DFT results

In the lab, ScN (Fm-3m) shows a volume of 11.46 Å³/atom (diffraction). We ran LDA on rocksalt ScN and found that its average volume per atom is 10.9 Å³/atom.

We ran GGA-PBE on CdTl2Te4 in I-4 and found that its average volume per atom is 37.7 Å³/atom.

Experimentally, unstrained Sn (Fd-3m) has a volume of 34.19 Å³/atom (diffraction). When α-Sn in Fd-3m (+1% biaxial strain in the (001) plane) is calculated with PET-OMAD-S (machine-learned potential), the average volume per atom is 35.1 Å³/atom.

In the lab, ZrS (P4/nmm) shows a volume of 19.88 Å³/atom (diffraction). We ran LDA on ZrS in P4/nmm and found that its average volume per atom is 16.9 Å³/atom.

As measured, CuInO2 (R-3m) at ambient pressure has a volume of 13.60 Å³/atom (diffraction). We ran LDA on 2H-CuInO2 in P63/mmc (at 8 GPa) and found that its average volume per atom is 12.6 Å³/atom.

When AlBAs2 in R3m (at 20 GPa) is calculated with PET-OMat-S (machine-learned potential), the average volume per atom is 15.7 Å³/atom.

When Li4SeS in R-3m (1 + 1 superlattice) is calculated with PET-OMat-S (machine-learned potential), the average volume per atom is 16.7 Å³/atom.

Experimentally, ZnS (F-43m) has a volume of 19.84 Å³/atom (diffraction). We ran GGA-PBE on zincblende ZnS and found that its average volume per atom is 20.1 Å³/atom.